Simulation summary

- NbZn2 (Fd-3m, #227): GGA-PBEsol (remark: without LO-TO splitting) ω_max(Γ) 341 cm^-1
- trigonal Te: GGA-PBEsol (remark: without LO-TO splitting) ω_max(Γ) 124 cm^-1 [expt.: highest zone-centre phonon = 142 cm⁻¹ (Raman)]
- ordered Zr0.5Ti0.5Ge (Amm2, #38), -1.5% strain applied along the [100] axis: GGA-PBE mean atomic volume 17.8 Å^3/atom
- alpha-MnAs (P6_3/mmc, #194): rSCAN average DOS within approximately ±0.2 eV of the Fermi level 0.412 states/eV per atom, average Fermi velocity 5.597 10⁵ m/s, electron spin polarization in an energy window around EF 12.01 %, maximum spin magnetic moment on a single atom 3.748 Bohr magnetons [expt.: ordered moment = 3.3 μB (for Mn, at 4 K, by neutron diffraction)]
- LaYAl2O6 (P4/mmm, #123): SevenNet-0 (machine-learned potential) single-crystal elastic constant C44 112.8 GPa
- TaIrCoAl (P4mm, #99): GGA-PBEsol orientation-averaged ρλ product 9.028 10⁻¹⁶ Ω m², basal-plane ρλ 9.031 10⁻¹⁶ Ω m², out-of-plane (c-axis) ρλ product 9.020 10⁻¹⁶ Ω m², VRH Poisson's ratio 0.296, longitudinal acoustic velocity (polycrystalline average) 5.307 km/s, transverse elastic wave velocity in the polycrystal 2.858 km/s
- ordered ZnS0.5Se0.5 (P3m1, #156): GGA-PBEsol harmonic mean of the directional hole effective masses 0.360 m0
- Hg3Sb (Pmmm, #47): r²SCAN mean atomic volume 26.8 Å^3/atom
- ordered Sr0.5Ca0.5SnO3 (P4/mmm, #123): SevenNet-l3i5 (machine-learned potential) E_form -2.12 eV per atom
- W3Mo (P2/m), -1.5% uniaxial strain along [100]: GGA-PBEsol unit-cell parameter a 2.696 Å, b 4.468 Å, lattice constant c 5.240 Å, D_calc 17.29 g/cm3, ⟨dNN⟩ 2.696 Å, shortest W nearest-neighbour distance 2.696 Å
- Ir3Al (Pm-3m, #221): r²SCAN (remark: without LO-TO splitting) ω_max(Γ) 260 cm^-1
- TiPdGe (P-62m, #189), (0001) biaxial strain, ε = -1.5%: GGA-PBE unit-cell parameter a 6.550 Å, lattice constant c 3.798 Å, D_calc 8.011 g/cm3, ⟨dNN⟩ 2.561 Å, shortest Pd nearest-neighbour distance 2.472 Å, d_max from Pd to its first coordination shell 2.538 Å [expt.: unstrained TiPdGe (P-62m): a = 6.603, c = 3.7 Å (293 K, diffraction)]
- WSe3 (P-42_1m, #113): PBE+D3(BJ) softest optical mode frequency at q = 0 (negative if unstable) -53.24 cm^-1
- ordered PbZr0.5Ti0.5O3 (P4mm, #99), (001) biaxial strain, ε = -1%: SevenNet-l3i5+D3(BJ) (machine-learned potential) strain energy Es 1.271 meV atom⁻¹, mean in-plane stress (negative in compression) -1.407 GPa
- AgCd (Fd-3m, #227): DFT-LDA softest optical mode frequency at q = 0 (negative if unstable) 110.6 cm^-1
- Ga6P4SbAs (Pm, #6): LAK harmonic mean of the directional hole effective masses 0.229 m0
- Ti3GeO8 (Cm, #8): GGA-PBEsol unit-cell parameter a 10.33 Å, b 3.743 Å, lattice constant c 7.467 Å, D_calc 4.248 g/cm3, ⟨dNN⟩ 1.905 Å, angle between the a and c axes of the conventional cell 111.3 deg
- ordered Mg0.5Cd0.5Cl2, 2D sheet: r²SCAN ionization potential (IP) 8.25 eV
- Ga3AlO6 (R32), R32 order with 50% unlike pairs: DFT-LDA (remark: doubtful: it includes the strain energy of another functional's geometry) relative energy vs. R3 ordering 6.488 meV atom⁻¹
- Ni3PdSi4 (Pm, #6), -2.4% strain applied along the [010] axis: GGA-PBEsol d_max from Si to its first coordination shell 2.737 Å, avg. transverse strain εT 1.181 %
- ordered SrHf0.5Ti0.5O3 (Pmm2, #25), +2.25% [100] uniaxial strain, lateral dimensions fixed: GGA-PBEsol electron band mass 1.45 m0
- ordered MnZr0.5Ti0.5O3 (R3, #146), (0001) biaxial strain, ε = -0.75%: LAK maximum spin magnetic moment on a single atom 4.417 Bohr magnetons
- GeSi2N4 (Pm, #6), (100) biaxial strain, ε = -0.8%: GFN1-xTB (tight binding) harmonic mean of the directional hole effective masses 2.024 m0, strain energy Es 1.399 meV atom⁻¹, mean in-plane stress (negative in compression) -2.397 GPa
- Ti3Sb (Pm-3n), -3% uniaxial strain along [110]: PET-OMAD-S (machine-learned potential) strain energy Es 4.191 meV atom⁻¹, uniaxial stress σ (positive in tension) -2.742 GPa
- ordered Ge0.7Si0.3 (R3m, #160): GFN1-xTB (tight binding) softest optical mode frequency at q = 0 (negative if unstable) 43.32 cm^-1
- Ta3NbC3Si (Immm, #71): r²SCAN unit-cell parameter a 4.647 Å, b 4.685 Å, lattice constant c 9.247 Å, D_calc 11.54 g/cm3, ⟨dNN⟩ 2.248 Å
- CsCl-type TlI (Pm-3m, #221): rev-vdW-DF2 mean atomic volume 37.1 Å^3/atom [expt.: volume = 36.99 Å³/atom (diffraction)]
- ordered GaP0.5Sb0.5 (R3m, #160): PET-MAD-S 1.6 (machine-learned potential) mean atomic volume 24.4 Å^3/atom
- MnFeNi2 (I-4m2, #119), (001) biaxial strain, ε = +1.2%: GGA-PBEsol (remark: not the ground state) mean atomic volume 11.3 Å^3/atom
- Fe2RuGa (Fm-3m, #225): AM05 magnetic moment per atom 1.35 μB/atom
- RuCoNiSi6 (I4mm, #107), at 4.5 GPa: GGA-PBEsol mean atomic volume 13.0 Å^3/atom
- NiZn4 (I4/mmm, #139): PET-OMat-S (machine-learned potential) (remark: without LO-TO splitting) ω_max(Γ) 239 cm^-1